{"compound": "Ba2AgO3", "space_group": "Immm", "method": "vdW-DF-cx", "enthalpy of formation [eV/atom]": -2.1}
{"compound": "HfPd", "space_group": "P4/nmm", "method": "hybrid DFT (HSE06)", "enthalpy of formation [eV/atom]": -0.7, "experiment": "HfPd (Cmcm): formation enthalpy = -134.8 kJ/mol (high-temperature mixing calorimetry at 1400 K)"}
{"compound": "Cl2 S1 Sr2", "space_group": "P-3m1", "method": "optB88-vdW", "remark": "doubtful: it relaxed to a cell whose proportions differ from the given one's by over 8%", "enthalpy of formation [eV/atom]": -2.6}
{"compound": "Cd1 Mg4 O6 Zn1", "space_group": "C2/m", "method": "WC", "enthalpy of formation [eV/atom]": -2.3}
{"compound": "As3 B4 In2 N3", "space_group": "P3m1", "method": "DFT (r2SCAN)", "enthalpy of formation [eV/atom]": -0.1}
{"compound": "Co2 Ge1 Rh1 Y2", "space_group": "C2/m", "method": "WC", "remark": "doubtful: it includes the strain energy of another functional's geometry", "enthalpy of formation [eV/atom]": -0.6}
{"compound": "As1 Ba4 Bi2 Sb1 Zn2", "space_group": "Cm", "method": "r²SCAN+D3(BJ)-ATM", "enthalpy of formation [eV/atom]": -1.0}
{"compound": "NbNi6Ga", "space_group": "P4/mmm", "method": "DFT (r2SCAN)", "enthalpy of formation [eV/atom]": -0.3}